According to DFT-PBEsol, SiO2 [I-42d] (+2% uniaxial strain along [110]) has a volume per atom of 15.5 Å3/atom. Measurements on unstrained SiO2 (P3221) find a volume of 12.58 Å³/atom (298 K, diffraction).
At the DFT-PBEsol level, Pb1 Rh10 Sn1 [C2/m, #12] (-2% uniaxial deformation along [100]) shows a volume per atom of 14.6 Å3/atom.
At the PET-MAD-S 1.6 (machine-learned potential) level, Au1 Br6 Cs1 [R$\bar{3}$, #148] shows a volume per atom of 33.5 Å3/atom.
According to hybrid DFT (HSE06), B1 C1 La4 Pd2 Zn2 [I4/mmm, #139] has a volume per atom of 23.4 Å3/atom.